{"compound": "ZrO2", "space_group": "Pca21", "system": "(100) surface, 7.9 Å film", "method": "PBEsol", "conduction band minimum below the vacuum level [eV]": 3.8, "measured": "ZrO2 (phase not stated): electron affinity = 2.5 eV"}
{"compound": "MgZnO2", "system": "(11-20) film, about 8 Å thick ({110} on the underlying cubic axes), with Cu for the outermost Zn", "method": "PBE+D3(BJ)", "conduction band minimum below the vacuum level [eV]": 3.8}
{"compound": "GePbCSn", "space_group": "#160", "system": "(11-20)-oriented surface, 4.1 Å film", "method": "PW91+SOC", "conduction band minimum below the vacuum level [eV]": 4.0}
{"compound": "bulk Janus 3R-MoSSe", "system": "freestanding sheet, 2 layers", "method": "PBE+D3(BJ)", "remark": "doubtful", "conduction band minimum below the vacuum level [eV]": 4.8}
{"compound": "LiSiNO", "space_group": "Pca21", "system": "(100) surface, 13.0 Å film", "method": "rev-vdW-DF2", "conduction band minimum below the vacuum level [eV]": 2.6}
{"compound": "Ge2Si3", "space_group": "#12", "system": "(100)-oriented surface, 9.8 Å film, hydrogen-capped", "method": "PBEsol", "conduction band minimum below the vacuum level [eV]": 3.4}
{"compound": "WTiO4", "space_group": "Imm2", "system": "(100) surface, 4.0 Å film", "method": "PBEsol", "conduction band minimum below the vacuum level [eV]": 4.1}
{"compound": "chalcopyrite CdGeP2", "system": "(110)-oriented surface, 6.1 Å film", "method": "HSE06@PBE", "conduction band minimum below the vacuum level [eV]": 4.7, "measured": "CdGeP2 (chalcopyrite, I-42d): electron affinity = 3.98 eV"}
{"compound": "GeSiO4", "space_group": "P21/c", "system": "(001) surface, 9.4 Å film", "method": "PBEsol+D3", "conduction band minimum below the vacuum level [eV]": 4.5}
{"compound": "cotunnite-type SrH2", "system": "(001)-oriented surface, 18.0 Å film", "method": "optB88-vdW", "conduction band minimum below the vacuum level [eV]": 1.5}
{"compound": "cubic double perovskite NbYBa2O6", "system": "(110)-oriented surface, 5.9 Å film", "method": "WC", "conduction band minimum below the vacuum level [eV]": 2.0}
{"compound": "Al2CO", "space_group": "#187", "system": "(11-20)-oriented surface, 3.4 Å film", "method": "PBE", "conduction band minimum below the vacuum level [eV]": 3.2}
{"compound": "Cd2Zn3S3Se2", "space_group": "R3m", "system": "(11-20) surface, 4.0 Å film", "method": "HSE06", "conduction band minimum below the vacuum level [eV]": 3.1}
{"compound": "Ca3H2I4", "space_group": "#139", "system": "(100)-oriented surface, 13.4 Å film", "method": "r2SCAN", "conduction band minimum below the vacuum level [eV]": 3.4}
{"compound": "WCu2S2Se2", "space_group": "#42", "system": "freestanding sheet, 2 layers", "method": "LDA", "remark": "doubtful", "conduction band minimum below the vacuum level [eV]": 4.6}
{"compound": "Bi2Te3", "space_group": "#166", "system": "freestanding sheet, 3 layers", "method": "PBE+D4", "conduction band minimum below the vacuum level [eV]": 3.8, "measured": "Bi2Te3 (R-3m): electron affinity = 5.2 eV"}
{"compound": "rock-salt LiCl", "space_group": "Fm-3m", "system": "(110) surface, 7.2 Å film", "method": "PBE+D3(BJ)", "conduction band minimum below the vacuum level [eV]": 1.7}
{"compound": "SnGeSSe", "space_group": "Pmc21", "system": "(110) surface, 11.7 Å film", "method": "PBE", "conduction band minimum below the vacuum level [eV]": 3.9}
{"compound": "InScYN3", "system": "(110) surface slab, about 10 Å thick, with Al for the outermost Y", "method": "PBE", "conduction band minimum below the vacuum level [eV]": 3.9}
{"compound": "Bi2TeSe2", "space_group": "C2/m", "system": "sheet, 1 layer", "method": "PBE+D3(BJ)", "conduction band minimum below the vacuum level [eV]": 4.7}
{"compound": "α-GeSe", "space_group": "#62", "system": "freestanding sheet, 1 layer", "method": "LDA", "conduction band minimum below the vacuum level [eV]": 3.9, "measured": "GeSe (Pnma): electron affinity = 4.27 eV (ionisation energy less the band gap)"}
{"compound": "Al2AsSb", "space_group": "#156", "system": "(11-20)-oriented surface, 6.3 Å film", "method": "PBEsol", "conduction band minimum below the vacuum level [eV]": 4.4}
{"compound": "Rh2O3", "space_group": "#167", "system": "(0001)-oriented surface, 7.0 Å film", "method": "PBE", "conduction band minimum below the vacuum level [eV]": 4.6}
{"compound": "phenacite-type Ge3N4", "system": "(0001)-oriented surface, 7.7 Å film", "method": "PBE0@PBE", "conduction band minimum below the vacuum level [eV]": 4.3}
{"compound": "TiHfS6", "system": "freestanding sheet", "method": "HSE06", "remark": "doubtful", "conduction band minimum below the vacuum level [eV]": 4.6}
{"compound": "AlAgSSe", "space_group": "#9", "system": "(010)-oriented surface, 12.5 Å film", "method": "HSE03", "conduction band minimum below the vacuum level [eV]": 3.9}
{"compound": "GeBiSbTe4", "space_group": "#160", "system": "freestanding sheet, 1 layer", "method": "HSE06", "remark": "doubtful", "conduction band minimum below the vacuum level [eV]": 4.8}
{"compound": "GaAl2P2As", "space_group": "#156", "system": "(11-20)-oriented surface, 5.9 Å film", "method": "PBE+D3(BJ)", "conduction band minimum below the vacuum level [eV]": 5.1}
{"compound": "hexagonal delafossite CuScO2", "system": "(11-20)-oriented surface, 4.9 Å film", "method": "PBE", "conduction band minimum below the vacuum level [eV]": 2.2}
{"compound": "MoSeTe", "space_group": "R3m", "system": "sheet, 1 layer", "method": "PBE+D3(BJ)", "remark": "doubtful", "conduction band minimum below the vacuum level [eV]": 4.1}
{"compound": "PbSb2Te4", "space_group": "#166", "system": "freestanding sheet, 1 layer", "method": "LDA", "conduction band minimum below the vacuum level [eV]": 4.6}
{"compound": "InCu3O2", "space_group": "R-3m", "system": "(0001) surface, 13.1 Å film", "method": "PBE", "conduction band minimum below the vacuum level [eV]": 3.9}